{"compound": "Cu2GaAlO4", "space_group": "P-3m1", "method": "a model fitted to full electron-phonon transport (PBEsol, on bands fitted to HSE06's)", "highest direction-averaged hole power factor (PF), modeled by a fit to full matrix elements [μW/(cm K²)]": 56}
{"compound": "SrBiMn2O6", "space_group": "I4mm", "method": "r2SCAN, from the optical spectrum", "intraband plasma frequency [eV]": 3.29}
{"compound": "Ge₃O₈Zn₂", "space_group": "P4₃32", "method": "Boltzmann equation in r2SCAN", "coherence fraction κ_C/(κ_P + κ_C) at 300 K from r2SCAN BTE calculations [%]": 4.65, "ratio of maximum to minimum directional lattice thermal conductivity at 300 K from the Boltzmann transport equation with the r2SCAN functional": 1.00, "lowest principal lattice thermal conductivity at 300 K from the phonon Boltzmann equation with r2SCAN force constants [W/(m·K)]": 10.97, "average phonon broadening relative to mode frequency at 300 K from the BTE with the r2SCAN functional [%]": 1.44, "average lattice thermal conductivity at 300 K (r2SCAN) [W/(m·K)]": 11.0}
{"compound": "CaLaCrTiO6", "space_group": "Pc", "method": "PBEsol, on the structure from r2SCAN+U", "clamped-ion dielectric permittivity within GGA-PBEsol": 7.28}
{"compound": "Ag₂SiTe₄Zn", "space_group": "I-42m", "system": "(001) slab", "method": "r2SCAN+rVV10", "remark": "may be polar", "surface energy per unit area [J/m²]": 0.92}
{"compound": "NbCoSn", "space_group": "F-43m", "method": "r²SCAN", "D_calc [g/cc]": 8.62, "formation energy with respect to competing phases [meV atom⁻¹]": -155, "cohesive energy (E_coh) [eV per atom]": 5.07, "measured": "density 8.54 g/cm³ (MgAgAs type, X-ray density)"}
{"compound": "GaMg₈", "space_group": "I4/mmm", "method": "r²SCAN", "enthalpy of formation [eV per atom]": -0.02}
{"compound": "CdO₁₁P₄", "space_group": "P-1", "method": "HSE", "calculated electronic band gap [eV]": 6.49}
{"compound": "Cu₄O₄STe", "space_group": "P2₁3", "method": "MS2", "D_calc [g/cc]": 5.88}
{"compound": "germanium diselenide", "space_group": "Fdd2", "method": "AMSET without the carriers' screening of phonons (r2SCAN's bands fitted to HSE06's, with spin-orbit coupling)", "AMSET electron drift mobility at T = 300 K [cm²/(V s)]": 10, "AMSET power factor at 300 K and optimal electron doping [μW/(cm K²)]": 6.9, "S (AMSET, n_e = 10¹⁹ cm⁻³, T = 300 K) [μV K⁻¹]": -420, "maximum n-type thermoelectric figure of merit at 300 K for an assumed κ_L": 0.18, "electron mobility μ_e at 300 K along the second-highest-mobility axis (AMSET) [cm²/(V s)]": 11, "electron POP scattering rate at 300 K (undoped crystal) [per ps]": 98.8, "measured": "GeSe2 (amorphous): electron mobility 0.14 cm²/(V s) (trap-limited drift mobility)"}
{"compound": "O₅S₂Tb₂Ti₂", "space_group": "I4/mmm", "method": "HSE", "enthalpy of formation [eV per atom]": -3.09}
{"compound": "HfSiO4", "space_group": "I41/amd", "method": "r²SCAN", "shear modulus [GPa]": 114, "Young's modulus E [GPa]": 296, "measured": "Young's modulus 297 GPa (powder, nanoindentation)"}
{"compound": "MgMo₂O₄", "space_group": "Fd-3m", "system": "temperature: 300, mass of: Mg, mass: 40.1", "method": "Boltzmann equation in r2SCAN+U, with Mg's mass set to 40.1", "remark": "without scattering by spins", "orientation-averaged phonon thermal conductivity at 300 K from the Boltzmann transport equation using r²SCAN+U and a modified mass for one element [W/(m·K)]": 31.41, "κ_L along the highest-κ_L direction with one element's mass modified (BTE, r²SCAN+U, 300 K) [W/(m·K)]": 31.41, "lattice thermal conductivity along the least conductive direction at 300 K (BTE, r2SCAN+U, atomic mass of one element modified) [W/(m·K)]": 31.41, "max/min anisotropy of κ_lat at 300 K from the r2SCAN+U phonon BTE with mass substitution on one element": 1.00, "isotopically pure κ_lat at 300 K (orientational average, phonon BTE, r²SCAN+U, mass substitution on one element) [W/(m·K)]": 33.64, "a-axis lattice thermal conductivity at 300 K (BTE, r2SCAN+U, atomic mass of one element modified) [W/(m·K)]": 31.41}
{"compound": "MoO₆PTl", "space_group": "Fddd", "system": "(111) slab", "method": "r²SCAN", "surface energy per unit area [J/m²]": 0.34}
{"compound": "C₅Ti₈", "space_group": "R-3m", "method": "phonons alone in r2SCAN, at 300 K", "electronic mean free path ℓ at T = 300 K calculated with r²SCAN [nm]": 9.5}
{"compound": "MoNb₂Ti₃", "space_group": "C2/m", "system": "(40-1) slab", "method": "r²SCAN", "surface energy per unit area [J/m²]": 2.13}